Simulation summary

## Sn$_5$SiGe$_6$ [P31m, trigonal], biaxial ε$_∥$ = +2%, (0001) plane
PBE results
cell length a: 7.611 Å
c-axis lattice parameter: 7.027 Å
ρ$_{calc}$: 4.980 g/cm³
average distance from each atom to its closest neighbor: 2.602 Å
smallest first-neighbour distance of tin: 2.692 Å
longest Sn bond length in the first coordination shell: 2.757 Å

## LiCa$_2$Ga [Fm$\bar{3}$m, cubic]
PBEsol results
ρ$_{calc}$: 2.552 g/cm³
average distance from each atom to its closest neighbor: 3.212 Å
cell length a: 7.417 Å
average distance from the Ga site to its 8 nearest neighbors: 3.212 Å

## Ag$_2$NiSn [Fm$\bar{3}$m, cubic]
LDA results
remark: doubtful: it includes the strain energy of another functional's geometry
heat of formation: 0.27 eV per atom

## 2H-tin disulfide, [1$\bar{1}$00]–[0001] shear strain: +3.6%
LDA results
calculated band-gap energy: 1.02 eV
experiment: unstrained SnS2 (P-3m1): band gap = 2.2 eV (298 K, direct)

## AsTaF$_8$ [Cmmm, orthorhombic], under 0.5 GPa pressure
HSE06@PBE results
calculated band-gap energy: 4.29 eV

## GaBP$_2$ [P3m1, trigonal]
PBEsol results
heat of formation: -0.15 eV per atom

## In$_3$AlGa$_2$P$_6$ [P31m, trigonal]
PBEsol results
transverse sound velocity v$_t$ of the polycrystalline aggregate: 3.011 km s⁻¹
Debye temperature from elastic wave velocities: 352.5 K

## titanium dioxide [Fd$\bar{3}$m, cubic], using the SnO$_2$ cell parameters
PBEsol results
calculated E$_g$ (direct): 2.618 eV
experiment: unstrained TiO2 (anatase, I41/amd): smallest direct gap = 3.98 eV (experiment quoted from earlier work)

## IrCo$_2$Al [Immm, orthorhombic], under uniaxial strain of -0.5% in the [100] direction
PBEsol results
cell length a: 2.818 Å
lattice parameter b: 4.105 Å
c-axis lattice parameter: 8.343 Å
ρ$_{calc}$: 11.60 g/cm³
average distance from each atom to its closest neighbor: 2.466 Å
smallest first-neighbour distance of aluminum: 2.459 Å

## HfZrTaN3 [P3m1]
LDA results
heat of formation: -1.92 eV per atom

## TaNbO2S2 [Cm]
PBE+D3(BJ) results
DOS within ~0.2 eV of E$_F$: 0.428 states/eV per atom

## CoPdTe$_4$ [P2/m, monoclinic], biaxial ε$_∥$ = -1.6%, (001) plane
LDA results
volume per atom: 21.8 A^3/atom

## NbReSi$_4$ [C2/m, monoclinic], biaxial ε$_∥$ = +0.8%, (001) plane
PBE results
DOS within ~0.2 eV of E$_F$: 0.197 states/eV per atom
energy difference ΔE with respect to the unstrained lattice: 2.368 meV per atom
avg. in-plane stress (+ = tension): 3.494 GPa

## HfNbZrTiO$_8$ [I$\bar{4}$, tetragonal], biaxial ε$_∥$ = +2.4%, (001) plane
PBE results
cell length a: 5.160 Å
c-axis lattice parameter: 10.35 Å
ρ$_{calc}$: 6.491 g/cm³
average distance from each atom to its closest neighbor: 1.977 Å
smallest first-neighbour distance of oxygen: 1.933 Å
longest O bond length in the first coordination shell: 2.277 Å

## lanthanum yttrium oxide [P3m1, trigonal], biaxial ε$_∥$ = -1.5%, (10$\bar{1}$0) plane
LDA results
energy difference ΔE with respect to the unstrained lattice: 2.449 meV per atom
avg. in-plane stress (+ = tension): -1.841 GPa

## SnGeSi$_2$O$_8$ [C2, monoclinic], under uniaxial strain of +1.6% in the [100] direction
PBEsol results
harmonic mean of the directional hole effective masses: 3.391 m₀
energy difference ΔE with respect to the unstrained lattice: 0.135 meV per atom
uniaxial stress (tension positive): 0.453 GPa

## La$_2$AlLuO$_6$ [Pm, monoclinic]
PBE results
average distance from the Al site to its 7 nearest neighbors: 2.280 Å

## RbLaSn$_2$O$_6$ [P4/mmm, tetragonal], biaxial ε$_∥$ = +1.5%, (100) plane
PBEsol results
remark: doubtful
harmonic mean of the directional hole effective masses: 2.563 m₀

## K$_2$TaSbO$_6$ [P4/mmm, tetragonal]
SevenNet-l3i5 (machine-learned potential) results
bulk modulus K: 161 GPa

## BAl3As4 [P-4m2]
GW (G₀W₀@PBE) results
calculated E$_g$ (direct): 1.517 eV

## rubidium bromide [Pm$\bar{3}$m, cubic], biaxial ε$_∥$ = -1%, (001) plane
LDA results
static dielectric constant: 6.6
experiment: unstrained RbBr (Fm-3m): static permittivity = 4.9 (infrared reflectivity oscillator fit)

## AgAlTe2 [P-3m1]
PBE results
cell length a: 4.070 Å
c-axis lattice parameter: 7.079 Å
ρ$_{calc}$: 6.378 g/cm³
average distance from each atom to its closest neighbor: 2.896 Å
smallest first-neighbour distance of aluminum: 2.848 Å
longest Al bond length in the first coordination shell: 2.848 Å

## Cs$_4$BiNbCl$_{12}$ [P$\bar{3}$m1, trigonal]
MACE-MPA-0 (machine-learned potential) results
volume per atom: 40.2 A^3/atom

## Hf$_3$ZrCN$_3$ [R3m, rhombohedral], +1% uniaxial deformation along [0001], cell otherwise fixed
PBEsol results
DOS within ~0.2 eV of E$_F$: 0.292 states/eV per atom